DFT results

According to DFT (r2SCAN), rutile GeO2 (110) (thickness t = 15.7 Å) has a calculated direct gap Eg,dir of 2.229 eV. As measured, bulk GeO2 (rutile, P42/mnm) has a band gap of 4.68 eV (10 K, optical absorption).
At the DFT-PBE level, the (11-20) facet of lead aluminum hafnium oxide PbAl2HfO6 (P-3m1) (thickness t = 5.2 Å) shows an electron affinity of 2.72 eV.
At the DFT (r2SCAN) level, intermetallic TaW3Ag (Cm) shows an electronic density of states near the Fermi level (within about 0.2 eV) of 0.598 states/eV per atom.
According to PBE+D3(BJ), a 2D slab of SnSSe (P3m1) (2 layers thick) has a cleavage energy Ecl of 0.33 J m⁻².
According to PBE+D3(BJ), WMo3S8 (Pmm2) has a lattice parameter a of 3.149 Å, a b-axis length of 12.10 Å and a lattice constant c of 5.456 Å.
According to PET-OMat-S (machine-learned potential), Mn5Pt3Ni4 (Pm) (remark: not the ground state) has a formation energy per atom of -0.17 eV/atom.
According to DFT-PBEsol, ordered Sn0.25Si0.75 (11-20) (P3m1) (d_slab = 8.1 Å, hydrogen termination) has an electron affinity of 3.31 eV.
According to DFT-PBEsol, wurtzite CdTe (11-20) (P6_3mc) (thickness t = 13.8 Å) has a specific surface energy of 0.24 J m⁻².
According to revPBE+D3(BJ), a neutral Li interstitial in Sn3GeO8 (P2/m) (24-atom cell, from the pure elements) has a formation energy of -1.61 eV.
At the WC level, ordered Al0.5In0.5P (P-4m2) shows a volume of 23.1 A^3/atom.
According to DFT (r2SCAN), a slab cut parallel to the (10-10) plane of magnesium cadmium zinc oxide MgCd2Zn3O6 (~10 Å thick ({11-20} of the parent hexagonal lattice), outermost Cd replaced by Hg) has an IP of 6.26 eV.
At the PBE+D3(BJ) level, the neutral Se self-interstitial (Se_i) in HfSSe (P3m1) (+1.5% biaxial (0001) strain, 27-atom supercell, elemental reference states) shows a formation energy of 2.06 eV.